Calculated properties

* hexagonal CsVCl3: r²SCAN (remark: not the ground state; without LO-TO splitting) highest optical phonon frequency at Γ 327 1/cm
* KCuTe (space group No. 187): r²SCAN (remark: without LO-TO splitting) highest optical phonon frequency at Γ 181 1/cm
* YNiAg (space group Cmcm): PET-OMat-S (machine-learned potential) (remark: without LO-TO splitting) highest optical phonon frequency at Γ 181 1/cm
* CuV2O6 (space group No. 2), -0.5% [001] uniaxial strain: GGA-PBEsol (remark: without LO-TO splitting) highest optical phonon frequency at Γ 943 1/cm
* V4CrFe (space group P4/mmm), +1% biaxial strain in the (001) plane: HSE (remark: without LO-TO splitting) highest optical phonon frequency at Γ 369 1/cm
* InSn (space group No. 123), +2% [100] uniaxial strain: GGA-PBEsol (remark: doubtful: the k-mesh, or the interpolation on it, may be too coarse; without LO-TO splitting) highest optical phonon frequency at Γ 96 1/cm
* CaMgZn2Al (space group No. 119): GGA-PBEsol (remark: without LO-TO splitting) highest optical phonon frequency at Γ 276 1/cm
* NbNi2 (space group P6/mmm), on the lattice of MoNi2: r²SCAN (remark: without LO-TO splitting) highest optical phonon frequency at Γ 301 1/cm
* Sr2Pd (space group No. 140): PET-MAD-S 1.6 (machine-learned potential) (remark: without LO-TO splitting) highest optical phonon frequency at Γ 137 1/cm
* YNiGe2 (space group No. 166): HSE (remark: without LO-TO splitting) highest optical phonon frequency at Γ 249 1/cm
* SrCaO2 (space group No. 123): GGA-PBEsol (remark: without LO-TO splitting) highest optical phonon frequency at Γ 377 1/cm
* CdMn2SnO6 (space group No. 146): PET-OMat-S (machine-learned potential) (remark: without LO-TO splitting) highest optical phonon frequency at Γ 566 1/cm
* scheelite-type CaWO4, -3% [001] uniaxial strain: HSE (remark: without LO-TO splitting) highest optical phonon frequency at Γ 950 1/cm [measured: unstrained CaWO4 (I41/a): highest zone-centre phonon = 911 cm⁻¹ (room-temperature Raman scattering)]
* orthorhombic BaSi2, uniaxial ε_[010] = -3%, ε⊥ = 0: r²SCAN (remark: without LO-TO splitting) highest optical phonon frequency at Γ 512 1/cm [measured: BaSi2 (orthorhombic, Pnma): highest zone-centre phonon = 486 cm⁻¹ (film, Raman microscopy)]
* Pb3SnS2Se2 (space group Cmmm): PET-MAD-S 1.6 (machine-learned potential) (remark: without LO-TO splitting) highest optical phonon frequency at Γ 215 1/cm
* MnAlSi (space group Pnma): r²SCAN (remark: without LO-TO splitting) highest optical phonon frequency at Γ 520 1/cm
* RuCu3Al4 (space group No. 123): SOGGA (remark: without LO-TO splitting) highest optical phonon frequency at Γ 419 1/cm
* CaMgSi (space group No. 129): PET-OMAD-S (machine-learned potential) (remark: without LO-TO splitting) highest optical phonon frequency at Γ 310 1/cm
* Ni2GeO4 (space group No. 227), (001)-plane biaxial strain: -2%: rigid-ion Morse (force field) (remark: without LO-TO splitting) highest optical phonon frequency at Γ 914 1/cm
* Mg2SiO4 (space group No. 36), P = 10 GPa: GGA-PBEsol (remark: without LO-TO splitting) highest optical phonon frequency at Γ 918 1/cm [measured: Mg2SiO4 (Fd-3m) at ambient pressure: highest zone-centre phonon = 834 cm⁻¹ (Raman)]
* AcLaTl2Se2S2 (space group No. 10), strained +2.25% in shear between [010] and [100]: r²SCAN (remark: without LO-TO splitting) highest optical phonon frequency at Γ 226 1/cm
* NaYBi2O6 (space group No. 146): SevenNet-0 (machine-learned potential) (remark: without LO-TO splitting) highest optical phonon frequency at Γ 450 1/cm
* MoAl2 (space group No. 10): PET-MAD-S 1.6 (machine-learned potential) (remark: without LO-TO splitting) highest optical phonon frequency at Γ 366 1/cm
* Li2TlPO4 (space group No. 121): HSE (remark: without LO-TO splitting) highest optical phonon frequency at Γ 1000 1/cm
* CdSnSe2 (space group No. 123): HSE (remark: without LO-TO splitting) highest optical phonon frequency at Γ 118 1/cm
* CdZn3Se3Te (space group No. 25): PET-OMat-S (machine-learned potential) (remark: without LO-TO splitting) highest optical phonon frequency at Γ 211 1/cm
* hexagonal YSi2, +2.4% [1-100] uniaxial strain: HSE (remark: without LO-TO splitting) highest optical phonon frequency at Γ 472 1/cm
* Ca2AuAl7 (space group No. 115): GGA-PBEsol (remark: without LO-TO splitting) highest optical phonon frequency at Γ 403 1/cm
* InGaAl2N4 (space group No. 121), (001)-plane biaxial strain: +1.2%: r²SCAN (remark: without LO-TO splitting) highest optical phonon frequency at Γ 670 1/cm
* LiNbOsPb (space group No. 216), keeping the LiNbOsSn lattice: MACE-MPA-0+D3(BJ) (machine-learned potential) (remark: without LO-TO splitting) highest optical phonon frequency at Γ 418 1/cm
* Ti6Nb2VZn3 (space group Cmmm), +1.2% biaxial strain in the (001) plane: PET-OMat-S (machine-learned potential) (remark: without LO-TO splitting) highest optical phonon frequency at Γ 239 1/cm
* AsSeBr (space group No. 11): rev-vdW-DF2 (remark: without LO-TO splitting) highest optical phonon frequency at Γ 249 1/cm